Calculated properties

We ran r2SCAN meta-GGA on CNVW3 (Imm2) (+3% (010) biaxial strain, out-of-plane dimension fixed) and found that its electronic density of states near the Fermi level (within about 0.2 eV) is 0.407 states/eV per atom, its energy relative to the unstrained structure is 48.75 meV atom⁻¹ and its mean in-plane stress (negative in compression) is 20.48 GPa.
When CuC4N2H4Cl2 (C2/m) is calculated with HSE06+D3(BJ), the maximum spin magnetic moment on a single atom is 0.690 μ_B.
We ran MGGAC on Al3AsP2 (Imm2) and found that its hole effective mass (harmonic mean over directions) is 0.426 m₀.
We ran DFT (PBEsol) on CN3Ti4 (I4/mmm) and found that its electronic density of states near the Fermi level (within about 0.2 eV) is 0.342 states/eV per atom, its Hill shear modulus is 207.8 GPa, its aggregate Young's modulus Y (VRH) is 504.0 GPa, its elastic modulus C11 is 623.8 GPa, its elastic modulus C12 is 139.2 GPa and its elastic modulus C13 is 127.8 GPa.
We ran N12 on Ge2Se5Sn4Te (P3m1) (-1.5% (11-20) biaxial strain, out-of-plane dimension fixed) and found that its lowest Γ-point phonon frequency excluding acoustic modes (imaginary reported as negative) is 28.55 cm-1.
We ran SevenNet-0 (machine-learned potential) on Hf2OZr2 (P4/mmm) and found that its elastic modulus C44 is 57.37 GPa, its νH is 0.338, its isotropic aggregate VP is 4.787 km/s, its transverse elastic wave velocity in the polycrystal is 2.368 km/s and its Debye temperature from elastic wave velocities is 300.2 K.
When Au3CuSb4Sn4 (P-43m) is calculated with DFT (PBEsol), the compression modulus is 78 GPa.
When Rb4SSe (P4/mmm) is calculated with r2SCAN+D4, the static dielectric constant ε0 is 6.
We ran r2SCAN meta-GGA on LuScTe (P4/nmm) and found that its phonon contribution to the basal-plane electrical resistivity at room temperature is 36.61 μΩ·cm, its c-axis electron-phonon resistivity at room temperature is 54.11 μΩ·cm, its electron-phonon coupling strength λ is 0.334 and its electronic MFP λe (T = 300 K) is 4.500 nm.
As measured, unstrained PtTe2 (P-3m1) has a volume of 24.43 Å³/atom (diffraction). We ran rSCAN on platinum ditelluride (P-3m1) (biaxially strained by -0.8% in the (0001) plane) and found that its volume per atom is 26 Å^3/atom.
We ran PET-OMat-S (machine-learned potential) on Ag2PdY3 (P4/mmm) and found that its E_f is -0.5 eV atom⁻¹.
When Fe2Si2Y (Fmmm) is calculated with PET-OMat-S (machine-learned potential), the volume per atom is 15 Å^3/atom.
We ran r2SCANh on ordered Cs0.5K0.5SbO2 (C2) and found that its computed smallest valence-to-conduction band gap at the same k-point is 3.392 eV.
We ran DFT (PBEsol) on Ag2KSb (Fm-3m) and found that its electronic density of states near the Fermi level (within about 0.2 eV) is 0.155 states/eV per atom, its mean Fermi speed is 6.893 10⁵ m/s, its Hill shear modulus is 11.38 GPa, its aggregate Young's modulus Y (VRH) is 31.70 GPa, its elastic modulus C11 is 61.05 GPa and its elastic modulus C12 is 43.21 GPa.
When Al6InN7 (R3m) (-0.5% strain applied along the [0001] axis) is calculated with HSE12s, the computed smallest valence-to-conduction band gap at the same k-point is 2.701 eV.
When CoRu5Ta2 (I4/mmm) (under 6 GPa) is calculated with r2SCAN meta-GGA, the a-axis lattice constant is 5.392 Å, the lattice constant c is 7.609 Å, the density ρ is 13.91 g/cm^3, the mean nearest-neighbour (NN) spacing is 2.693 Å, the shortest center-to-vertex distance in the Ru coordination polyhedron is 2.693 Å and the maximum first-shell bond length around ruthenium is 2.696 Å.